DFT results

DFT-PBE gives tetragonal NiCo2Fe3 [P4/mmm, no. 123] a net magnetization of 2.0 μ_B/atom. DFT-PBEsol predicts that hexagonal RuCo [P63/mmc, no. 194] has a net magnetization of 0.6 μ_B/atom. DFT-PBEsol gives rhombohedral AgRu [R-3m, no. 166] a net magnetization of 0.0 μ_B/atom. DFT-PBEsol predicts that monoclinic MnCd2MgS4 [Pm, no. 6] (strained +3.6% in shear between [100] and [001]) has a net magnetization of 0.6 μ_B/atom. DFT-PBE predicts that Ti3CrN4 [Pm-3m] has a net magnetization of 0.3 μ_B/atom. DFT (LDA) predicts that L12 SiNi3 (in the PtNi3 lattice) has a net magnetization of 0.0 μ_B/atom. DFT-PBEsol gives Heusler Rh2MnGe [Fm-3m, no. 225] a net magnetization of 1.2 μ_B/atom. When it is measured, the saturation moment per atom is 1.155 μB (saturation magnetisation). DFT-PBEsol gives orthorhombic CoMnB2 [Pmn21, no. 31] (+0.5% [100] uniaxial strain) a net magnetization of 0.5 μ_B/atom. Experiment gives unstrained Co0.5Mn0.5B (alloy, Pnma) a saturation moment per atom of 0.4245 μB (VSM). PBE+U predicts that rhombohedral InCuF4 [R-3m, no. 166] has a net magnetization of 0.0 μ_B/atom. DFT-PBEsol predicts that orthorhombic Ni2CoFe [Pmm2, no. 25] (biaxial ε_∥ = +1.2%, (100) plane) has a net magnetization of 1.4 μ_B/atom. DFT-PBE gives Fe5Co3Pt2 [P4/mmm] a net magnetization of 2.0 μ_B/atom. PBE+D3(BJ) gives MoSbF [P-6m2] a net magnetization of 0.3 μ_B/atom. LDA (VWN) predicts that Fe7CoNi6 [P4/mmm] has a net magnetization of 1.5 μ_B/atom. RPBE gives CoCu [P-6m2] (+2% uniaxial strain along [11-20]) a net magnetization of 0.8 μ_B/atom. DFT-PBE gives monoclinic ZnFe6Si [P2/m, no. 10] (+0.8% [100] uniaxial strain) a net magnetization of 1.7 μ_B/atom. DFT-PBEsol gives tetragonal CrW2O9 [P4/mmm, no. 123] (in the W2MoO9 lattice) a net magnetization of 0.0 μ_B/atom. RPBE gives cubic MnRbF3 a net magnetization of 0.0 μ_B/atom. DFT-PBEsol gives trigonal Pr2O3 [P-3m1, no. 164] (+1% uniaxial deformation along [0001], cell otherwise fixed) a net magnetization of 0.8 μ_B/atom. DFT-PBEsol predicts that Co2NiCu2Al5 [P4mm] (-0.75% biaxial strain in the (001) plane) has a net magnetization of 0.1 μ_B/atom. DFT-PBEsol predicts that rhombohedral Fe2RuTiO6 [R3, no. 146] has a net magnetization of 0.0 μ_B/atom. DFT (r2SCAN) predicts that hexagonal Mn2SrBaO6 [P-6m2, no. 187] (+1.2% [1-100] uniaxial strain) (remark: not the ground state) has a net magnetization of 0.6 μ_B/atom. DFT-PBEsol predicts that monoclinic FeMnLi2O4 [P2, no. 3] (+1.5% uniaxial deformation along [010], cell otherwise fixed) has a net magnetization of 0.0 μ_B/atom. DFT (r2SCAN) predicts that Ca3CoGe5O14 [P321] has a net magnetization of 0.1 μ_B/atom. PBE+D3(BJ) predicts that CdSn3Cu2O6 [P4mm] (-1.5% biaxial strain in the (001) plane) has a net magnetization of 0.0 μ_B/atom.